Calculated properties

## TiTa2Nb3 (P4/mmm)
DFT-r2SCAN results
unit-cell edge length a: 3.300 Å
c: 9.838 Å
density ρ: 10.67 g/cc
mean nearest-neighbour distance: 2.842 Å
distance from niobium to the closest atom in its first coordination shell: 2.832 Å
longest Nb bond length in the first coordination shell: 2.866 Å

## Mg2Zn3S4Se (I-4m2)
DFT-r2SCAN results
unit-cell edge length a: 3.916 Å
c: 27.89 Å
density ρ: 3.509 g/cc
mean nearest-neighbour distance: 2.388 Å

## Pb2SnS2Te (P-3m1), uniaxial strain ε = +2.4% along [0001]
DFT-HSE06 results
unit-cell edge length a: 4.276 Å
c: 10.81 Å
density ρ: 7.030 g/cc
mean nearest-neighbour distance: 3.016 Å
distance from tellurium to the closest atom in its first coordination shell: 3.220 Å
longest Te bond length in the first coordination shell: 3.220 Å

## Y3Ru2Ni (P4/mmm), -1% biaxial strain in the (110) plane
DFT-r2SCAN results
unit-cell edge length a: 3.400 Å
c: 9.953 Å
density ρ: 7.614 g/cc
mean nearest-neighbour distance: 2.887 Å
distance from yttrium to the closest atom in its first coordination shell: 2.870 Å
longest Y bond length in the first coordination shell: 2.975 Å

## BaCuSn3 (I4mm)
DFT-r2SCAN results
unit-cell edge length a: 4.944 Å
c: 11.02 Å
density ρ: 6.870 g/cc
mean nearest-neighbour distance: 2.862 Å
distance from barium to the closest atom in its first coordination shell: 3.633 Å
longest Ba bond length in the first coordination shell: 3.865 Å

## Cs2InP (Amm2)
DFT-HSE06 results
unit-cell edge length a: 4.212 Å
b lattice parameter: 5.759 Å
c: 13.99 Å
density ρ: 4.027 g/cc
mean nearest-neighbour distance: 3.181 Å

## 1T-NbTe2, pressurized to 1 GPa
r2SCAN+D3(BJ) results
unit-cell edge length a: 3.670 Å
c: 6.727 Å
density ρ: 7.366 g/cc
mean nearest-neighbour distance: 2.789 Å
distance from tellurium to the closest atom in its first coordination shell: 2.789 Å
longest Te bond length in the first coordination shell: 2.789 Å
expt.: NbTe2 (P-3m1): a = 3.66 Å (nanostructure); NbTe2 (hexagonal) at ambient pressure: density 7.6 g/cm³ (298 K)

## Al5N2PAs2 (R3m), pressurized to 4 GPa
DFT-r2SCAN results
unit-cell edge length a: 3.565 Å
c: 44.57 Å
density ρ: 3.490 g/cc
mean nearest-neighbour distance: 2.104 Å
distance from aluminum to the closest atom in its first coordination shell: 1.863 Å
longest Al bond length in the first coordination shell: 2.387 Å

## wurtzite CdSe (P6_3mc)
DFT-r2SCAN results
unit-cell edge length a: 4.343 Å
c: 7.083 Å
density ρ: 5.492 g/cc
mean nearest-neighbour distance: 2.657 Å
distance from cadmium to the closest atom in its first coordination shell: 2.657 Å
longest Cd bond length in the first coordination shell: 2.663 Å
expt.: a = 4.309 Å (wurtzite, table headed low temperature), density 5.74 g/cm³ (300 K)

## HP-Bi2O3
DFT-r2SCAN results
unit-cell edge length a: 7.803 Å
c: 6.086 Å
density ρ: 9.643 g/cc
mean nearest-neighbour distance: 2.122 Å
distance from oxygen to the closest atom in its first coordination shell: 2.117 Å
longest O bond length in the first coordination shell: 2.413 Å
expt.: Bi2O3 (bismite, P21/c): density 9200 kg/m³ (298 K)

## Ni3Ga (Pm-3m)
DFT-r2SCAN results
unit-cell edge length a: 3.539 Å
density ρ: 9.208 g/cc
mean nearest-neighbour distance: 2.503 Å
expt.: a = 3.585 Å (AuCu3 type)

## SnBrI3 (P2_1), pressurized to 1 GPa
rVV10 results
unit-cell edge length a: 6.933 Å
b lattice parameter: 6.854 Å
c: 8.288 Å
density ρ: 4.886 g/cc
mean nearest-neighbour distance: 2.649 Å
distance from bromine to the closest atom in its first coordination shell: 2.524 Å

## In3BN2P2 (P-4m2), (001) biaxial strain, ε = +0.75%
DFT-r2SCAN results
unit-cell edge length a: 3.580 Å
c: 10.55 Å
density ρ: 5.468 g/cc
mean nearest-neighbour distance: 2.139 Å
distance from boron to the closest atom in its first coordination shell: 2.079 Å
longest B bond length in the first coordination shell: 2.079 Å

## TiIrCoAl (F-43m), pressurized to 4 GPa
DFT-r2SCAN results
unit-cell edge length a: 5.955 Å
density ρ: 10.25 g/cc
mean nearest-neighbour distance: 2.579 Å
distance from titanium to the closest atom in its first coordination shell: 2.579 Å
longest Ti bond length in the first coordination shell: 2.579 Å
volumetric change: -1.835 %

## ScInN2 (R-3m), at 3 GPa
DFT-r2SCAN results
unit-cell edge length a: 3.250 Å
c: 15.61 Å
density ρ: 6.551 g/cc
mean nearest-neighbour distance: 2.267 Å
distance from nitrogen to the closest atom in its first coordination shell: 2.251 Å
longest N bond length in the first coordination shell: 2.317 Å

## kesterite Cu2ZnSnS4, (001) biaxial strain, ε = +2.4%
DFT-r2SCAN results
unit-cell edge length a: 5.544 Å
c: 10.50 Å
density ρ: 4.523 g/cc
mean nearest-neighbour distance: 2.338 Å
distance from tin to the closest atom in its first coordination shell: 2.449 Å
longest Sn bond length in the first coordination shell: 2.449 Å
expt.: unstrained Cu2ZnSnS4 (I-4): a = 5.419, c = 10.854 Å (powder, stoichiometric, cooled at 1 K/h); unstrained Cu2ZnSnS4 (kesterite, I-4): density 4.56 g/cm³

## ScAlN2 (Pmc21), +1.5% uniaxial strain along [010]
DFT-PBEsol results
unit-cell edge length a: 3.401 Å
density ρ: 3.564 g/cc
mean nearest-neighbour distance: 1.945 Å
distance from aluminum to the closest atom in its first coordination shell: 1.880 Å

## Zr3SSeTe4 (P3m1), +1% biaxial strain in the (0001) plane
r2SCAN+rVV10 results
unit-cell edge length a: 3.937 Å
c: 19.54 Å
density ρ: 5.667 g/cc
mean nearest-neighbour distance: 2.789 Å
distance from sulfur to the closest atom in its first coordination shell: 2.584 Å
longest S bond length in the first coordination shell: 2.584 Å

## 1T-HfSe2 (P-3m1)
r2SCAN+D3(BJ) results
unit-cell edge length a: 3.752 Å
c: 6.208 Å
density ρ: 7.383 g/cc
mean nearest-neighbour distance: 2.667 Å
distance from selenium to the closest atom in its first coordination shell: 2.667 Å
longest Se bond length in the first coordination shell: 2.667 Å
expt.: a = 3.741 Å (CdI2 type), density 7.46 g/cm³

## Sr2Sc3InO8 (Cm)
DFT-HSE06 results
unit-cell edge length a: 10.50 Å
b lattice parameter: 3.199 Å
c: 10.63 Å
density ρ: 5.146 g/cc
mean nearest-neighbour distance: 2.150 Å
conventional unit cell angle β: 90.20 °

## BaBi2Al2O7 (R32), (0001) biaxial strain, ε = +1.5%
DFT-HSE06 results
unit-cell edge length a: 5.607 Å
c: 24.06 Å
density ρ: 5.484 g/cc
mean nearest-neighbour distance: 1.897 Å
distance from bismuth to the closest atom in its first coordination shell: 2.063 Å
longest Bi bond length in the first coordination shell: 2.063 Å

## CuAu-ordered CuInS2 (P-4m2), +1.5% biaxial strain in the (110) plane
DFT-HSE06 results
unit-cell edge length a: 3.941 Å
c: 5.606 Å
density ρ: 4.628 g/cc
mean nearest-neighbour distance: 2.387 Å
distance from indium to the closest atom in its first coordination shell: 2.485 Å
longest In bond length in the first coordination shell: 2.485 Å
expt.: unstrained CuInS2 (roquesite, I-42d): density 4.8 g/cm³; unstrained CuInS2 (P-4m2): a = 3.932, c = 5.498 Å (single crystal, single-crystal X-ray diffraction)

## TiNb2Mo3 (Cmm2)
DFT-r2SCAN results
unit-cell edge length a: 3.194 Å
b lattice parameter: 4.541 Å
c: 13.66 Å
density ρ: 8.738 g/cc
mean nearest-neighbour distance: 2.726 Å
distance from molybdenum to the closest atom in its first coordination shell: 2.694 Å

## Al4GaN5 (Immm), (001) biaxial strain, ε = -3.6%
DFT-r2SCAN results
unit-cell edge length a: 2.778 Å
b lattice parameter: 3.929 Å
c: 14.61 Å
density ρ: 5.157 g/cc
mean nearest-neighbour distance: 1.965 Å
distance from gallium to the closest atom in its first coordination shell: 1.965 Å

## antifluorite Mg2Ge (Fm-3m)
DFT-r2SCAN results
unit-cell edge length a: 6.367 Å
density ρ: 3.120 g/cc
mean nearest-neighbour distance: 2.757 Å
average distance d_avg from Mg to the 4 nearest atoms: 2.757 Å
expt.: a = 6.38 Å (antifluorite, 298 K), density 3099 kg/m³ (antifluorite)

## W2Ag (Fmmm)
DFT-r2SCAN results
unit-cell edge length a: 3.182 Å
b lattice parameter: 4.404 Å
c: 14.02 Å
density ρ: 16.08 g/cc
mean nearest-neighbour distance: 2.714 Å

## Ba4Ge3O10 (I4/mmm), uniaxial strain ε = +1.5% along [110]
DFT-HSE06 results
unit-cell edge length a: 3.964 Å
c: 28.52 Å
density ρ: 6.875 g/cc
mean nearest-neighbour distance: 2.119 Å
distance from oxygen to the closest atom in its first coordination shell: 1.856 Å
longest O bond length in the first coordination shell: 1.982 Å

## In3GaAs2Sb2 (Pmm2)
DFT-r2SCAN results
unit-cell edge length a: 4.388 Å
b lattice parameter: 8.829 Å
c: 6.238 Å
density ρ: 5.549 g/cc
mean nearest-neighbour distance: 2.632 Å

## ThSi2-type YSi2 (I4_1/amd), (001) biaxial strain, ε = +1.5%
DFT-r2SCAN results
unit-cell edge length a: 4.037 Å
c: 14.21 Å
density ρ: 4.162 g/cc
mean nearest-neighbour distance: 2.591 Å
distance from yttrium to the closest atom in its first coordination shell: 3.089 Å
longest Y bond length in the first coordination shell: 3.113 Å
expt.: unstrained YSi2 (alpha-ThSi2 type, I41/amd): a = 4.04, c = 13.42 Å; unstrained YSi2 (tetragonal, I41/amd): density 4.39 g/cm³ (theoretical density)

## CuAlTe2 (Pm), pressurized to 0.5 GPa
rVV10 results
unit-cell edge length a: 4.170 Å
b lattice parameter: 4.149 Å
c: 6.131 Å
density ρ: 5.415 g/cc
mean nearest-neighbour distance: 2.667 Å
expt.: CuAlTe2 (chalcopyrite, I-42d) at ambient pressure: density 5.5 g/cm³

## Pd4Ge (P2/m)
DFT-r2SCAN results
unit-cell edge length a: 4.042 Å
b lattice parameter: 3.927 Å
c: 5.372 Å
density ρ: 10.47 g/cc
mean nearest-neighbour distance: 2.477 Å
average distance d_avg from Ge to the 8 nearest atoms: 2.480 Å

## Tl2PdCl3Br (Amm2)
DFT-HSE06 results
unit-cell edge length a: 4.333 Å
b lattice parameter: 10.55 Å
c: 10.21 Å
density ρ: 4.996 g/cc
mean nearest-neighbour distance: 2.628 Å
average distance d_avg from Tl to the 8 nearest atoms: 3.391 Å